Simulation summary

HISS gives NiSi$_2$ (I4/mcm) a volume of 11.9 Å³/atom. In experiments on NiSi2 (Fm-3m), the volume is 13.17 Å³/atom (diffraction).
PBEsol+SOC predicts that ordered Mg$_{0.25}$Cd$_{0.5}$Hg$_{0.25}$Te (Pm) (at 4 GPa) has a calculated minimum direct energy gap of 0.393 eV.